Computed values

According to MACE-MPA-0+D3(BJ) (machine-learned potential), trigonal Bi₅SbSe₄Te₅ (P3m1, no. 156) has a formation energy of -0.3 eV atom⁻¹.

At the PET-OMat-S (machine-learned potential) level, InGaAsSb (R3m) shows a formation energy of -0.1 eV atom⁻¹.

According to DFT (PBEsol), LiY3S3Se2 (P-62m) has a formation energy of -1.5 eV atom⁻¹.

At the DFT (PBE) level, orthorhombic TiTa₂Co₉ (Cmmm, no. 65) shows a formation energy of -0.2 eV atom⁻¹.

At the SevenNet-l3i5 (machine-learned potential) level, rhombohedral Lu₃AlO₆ (R-3, no. 148) shows a formation energy of -3.5 eV atom⁻¹.

According to PBE+D3(BJ), a 2D form of trigonal PtAsBr (P3m1, no. 156) (1 monolayer) has a formation energy of -0.2 eV atom⁻¹.

At the SevenNet-0 (machine-learned potential) level, tetragonal Pb₄Zr₂HfSnO₁₂ (I4mm, no. 107) shows a formation energy of -2.2 eV atom⁻¹.

At the DFT (PBE) level, gamma-CsPbI₃ shows a formation energy of -1.2 eV atom⁻¹. Experiment gives it a formation enthalpy of -538.9 kJ/mol (solution calorimetry in DMSO).

At the DFT (LDA) level, orthorhombic SnSiO₄ (Pmmm, no. 47) (remark: doubtful: it includes the strain energy of another functional's geometry) shows a formation energy of -2.3 eV atom⁻¹.

According to PET-OMat-S (machine-learned potential), cubic Cs₂PtH₆ (Fm-3m, no. 225) has a formation energy of -0.4 eV atom⁻¹.

At the DFT (PBEsol) level, monoclinic TaNbW₂ (P2/m, no. 10) shows a formation energy of -0.1 eV atom⁻¹.

At the RPBE level, orthorhombic HfTa₃WC₅ (Imm2, no. 44) (remark: doubtful: it includes the strain energy of another functional's geometry) shows a formation energy of -0.5 eV atom⁻¹.